Simulation summary

thorianite (thorium oxide), at a pressure of 12 GPa by PET-MAD-S 1.6 (machine-learned potential) → atomic volume 13.8 Å³ per atom; vs experimental value: ThO2 (Fm-3m) at ambient pressure: volume = 14.63 Å³/atom (diffraction)